Calculated properties

Experimentally, unstrained InPt3 (Pm-3m) has a volume of 15.86 Å³/atom (diffraction). When Cu3Au-type InPt3 (+0.75% uniaxial deformation along [111]) is calculated with r2SCAN, the average volume per atom is 16.2 Å³/atom.